DFT results

Q: What does r2SCAN give for CAS2 (P$\bar{4}$)?
A: The magnetization M is 0.0 Bohr magnetons per atom.

Task: estimate the HSE06 result for Mg15H22F8 (C2/m).
Answer: calculated bandgap 5.8 eV

Q: What does r2SCAN+rVV10 give for Pb$_{2}$CdSn$_{2}$Te$_{5}$ (lead cadmium tin telluride) (R$\bar{3}$m)?
A: The density is 7.32 g/cm³, the energy relative to competing phases is 30 meV/atom and the cohesive energy of the solid is 3.08 eV atom⁻¹.

Q: What does r2SCAN, for the best-conducting or the mean polarisation give for BaIn2 (Imma)?
A: The energy ħω_pl of the lowest plasma resonance (highest-conductivity or mean polarisation) is 10.32 eV.

Q: What does r2SCAN give for Cu$_{2}$PtGe (copper platinum germanide) (P4/mmm)?
A: The density is 12.25 g/cm³, the cohesive energy of the solid is 4.46 eV atom⁻¹ and the density of states at the Fermi energy is 0.411 per eV per atom.

Task: estimate the r2SCAN result for Zr$_{6}$AuIn intermetallic (Fm$\bar{3}$m).
Answer: volume per atom 22 Å3/atom

Task: estimate the r2SCAN, averaged at 300 K result for lithium rhenate(VII) (P2/c).
Answer: ⟨m$_{h}$*⟩ 3.34 m₀

Q: What does r2SCAN give for RbPtTe (rubidium platinum telluride) (P6$_{3}$/mmc)?
A: The volume per atom is 32 Å3/atom.

Task: estimate the HSE06 result for Nd$_{2}$Ti$_{3}$O$_{9}$ (neodymium titanium oxide) (C2/m) (remark: 4f levels left out).
Answer: calculated minimum direct band gap 3.92 eV

Task: estimate the r2SCAN+rVV10 result for Cs2 S1 Se1 Te1 (Cm).
Answer: volume per atom 36 Å3/atom

Q: What does r2SCAN, from the elastic constants give for LuPaO$_{4}$ (lutetium protactinium oxide) (P4/mmm)?
A: The v$_{L}$ (polycrystal) is 5.76 km s⁻¹, the polycrystalline transverse sound velocity is 3.03 km s⁻¹ and the Debye temperature (T$_{D}$) derived from the elastic tensor is 424 K.

Task: estimate the r2SCAN result for KSCN (Pmn21).
Answer: volume per atom 25 Å3/atom
As measured, KSCN (Pbcm) has a volume of 20.93 Å³/atom (diffraction).

Task: estimate the r2SCAN result for α-lithium iodate.
Answer: volume per atom 13 Å3/atom
In the lab, it shows a volume of 13.44 Å³/atom (diffraction).

Q: What does r2SCAN give for MgPd$_{2}$As (magnesium palladium arsenide) (Fm$\bar{3}$m)?
A: The magnetization M is 0.0 Bohr magnetons per atom.

Q: What does r2SCAN give for NaZn4Sb3 (P63/mmc)?
A: The volume per atom is 25 Å3/atom.
Measurements on NaZn4Sb3 (P63/mmc) find a volume of 24.94 Å³/atom (295 K, diffraction).

Q: What does a switching path (energies and Berry phases in r2SCAN+D4) give for beta-GaO(OH) (Pmn21)?
A: The intrinsic ferroelectric switching field E$_{sw}$ is 12.9 MV/cm.